Simulation summary

GaAlPSb (R3m) was studied in DFT (PBE), where its elastic constant C33 equals 126.5 GPa, its elastic constant C44 equals 31.57 GPa, its Poisson's ratio (Hill average) equals 0.246, its Vickers hardness (empirical estimate) equals 5.584 GPa, its longitudinal speed of sound in a polycrystal equals 5.163 km/s and its transverse speed of sound in a polycrystal equals 2.996 km/s.
The (10-10) surface of wurtzite AlSb (P63mc) (11.3 Å film) was studied in DFT (PBEsol), where its electron affinity equals 3.91 eV. Experimentally, AlSb (F-43m) has an electron affinity of 3.64 eV.
Within DFT (PBEsol), the (11-20) surface of KYF4 (R-3m) (6.0 Å film) is found to have a surface energy of 0.40 J/m2.
Ta2O5(010) surface (Pmmn, orthorhombic) (film 13.0 angstroms in thickness) was studied in DFT (LDA), where its electron affinity equals 5.04 eV. When Ta2O5 (phase not stated) is measured, the electron affinity is 3.3 eV.
Within DFT (r2SCAN), a neutral Ta antisite on the Mo site (Ta_Mo) in TaMo3 (R-3m, rhombohedral) (32-atom host supercell, Ta-rich regime) (remark: doubtful: it includes the strain energy of another functional's geometry) is found to have a formation energy of -0.23 eV.
CoNiCu (I4mm, tetragonal) was studied in DFT (PBEsol), where its magnetic moment equals 0.73 μB/atom.
Within DFT (PBE), Cd2HgS2Se (P3m1, trigonal) is found to have a bulk modulus of 50 GPa.
Within RPBE+D3, a neutral Ga vacancy (site 3 of 3) in In2Ga3AlP6 (P3m1) (36-atom cell) (remark: doubtful) is found to have a net spin moment of the cell of 0.125 μB and a largest spin moment on one atom of 0.029 μB.
RhCu2 (I4/mmm, tetragonal) was studied in PET-MAD-S 1.6 (machine-learned potential), where its formation energy equals 0.07 eV/atom.
Within AM05, orthorhombic MgGeN2(100) surface (Pna21, orthorhombic) (film 8.2 angstroms in thickness) is found to have an electron affinity of 3.20 eV.
ZrSiC2 (P63mc, hexagonal) was studied in DFT (PBEsol), where its lattice constant a equals 3.283 Å, its lattice constant c equals 11.22 Å, its density equals 4.542 g/cm³, its mean distance to the nearest neighbour equals 1.970 Å and its shortest distance between two atoms equals 1.897 Å.
Within r²SCAN+rVV10, LaPd2Sb2(100) surface (P4/nmm, tetragonal) (film 7.0 angstroms in thickness) (remark: doubtful) is found to have a density of states within about 0.2 eV of the Fermi level of 0.485 states/eV per atom.
A neutral Lu vacancy defect (Vac_Lu) (7-fold site) in LuAlO3 (Cm, monoclinic) (calculated in a cell of 30 atoms) was studied in LAK, where its net spin moment of the cell equals 3 μB and its largest spin moment on one atom equals 0.427 μB.
InGaAs2 (Cm, monoclinic) was studied in DFT (r2SCAN) (remark: doubtful: the gap is so narrow that the bands may be crossed or inverted), where its calculated band gap equals 0.12 eV. Experiment gives Ga0.5In0.5As (alloy, F-43m) a band gap of 0.72 eV (polycrystal, 300 K, direct, n = 5e16 to 2.5e18 cm-3, photoconductivity).
SrCd2As2(0001) surface (P-3m1, trigonal) (film 22.0 angstroms in thickness) was studied in DFT (PBEsol), where its electron affinity equals 4.00 eV.
Within SevenNet-0 (machine-learned potential), a neutral K vacancy in KCl (Immm) (under -1% of biaxial strain in the (110) plane, 32-atom cell, Cl-rich) is found to have a formation energy of -0.56 eV.
P substituting for C (next to 3 Si) in Sn4Si4C5Ge3 (Pm) (20% P) was studied in DFT (r2SCAN), where its lattice constant a equals 6.486 Å, its lattice constant b equals 3.702 Å, its lattice constant c equals 12.15 Å, its mean distance from the doped site to its 3 nearest neighbours equals 2.276 Å and its change in volume per atom equals 7.354 %.
Within DFT (r2SCAN), Ru substituting for Fe (site 2 of 2) in TaFe2 (P63/mmc) (12.5% Ru) is found to have a density of states within about 0.4 eV of the Fermi level of 0.934 states/eV per atom, a spin polarisation near the Fermi level of 16.83 %, a net spin moment of the cell of 15.88 μB and a largest spin moment on one atom of 2.528 μB.
A 2D form of rhombohedral Sb2Se3 (R-3m, rhombohedral) (3-layer-thick film) was studied in r²SCAN+D4, where its ionization potential equals 5.26 eV. In experiments on Sb2Se3 (orthorhombic, Pbnm setting, Pnma), the ionisation energy is 5.13 eV ((100) face, XPS valence band edge and secondary electron cut-off).
A neutral F interstitial defect (F_i) in pyrolusite (MnO2) (calculated in a cell of 24 atoms) was studied in DFT (PBEsol), where its density of states within about 0.4 eV of the Fermi level equals 0.318 states/eV per atom, its net spin moment of the cell equals 0.010 μB and its largest spin moment on one atom equals 2.199 μB.
A neutral Cd vacancy defect (Vac_Cd) in Cs2CdPbF6 (Fm-3m, cubic) (supercell size: 40 atoms, reference: pure elements) was studied in DFT (PBEsol), where its formation energy equals 4.74 eV.
Within DFT (r2SCAN), Co2GeSi(001) surface (P21, monoclinic) (film 4.5 angstroms in thickness) is found to have a work function of 4.64 eV.
Within DFT (PBEsol), the (100) surface of stannite Cu2CdGeSe4 (I-42m) (11.5 Å film) is found to have an electron affinity of 4.88 eV.
Within r²SCAN+rVV10, Ag(11-20) surface (R-3m, rhombohedral) (film 7.2 angstroms in thickness) is found to have a density of states within about 0.2 eV of the Fermi level of 0.231 states/eV per atom.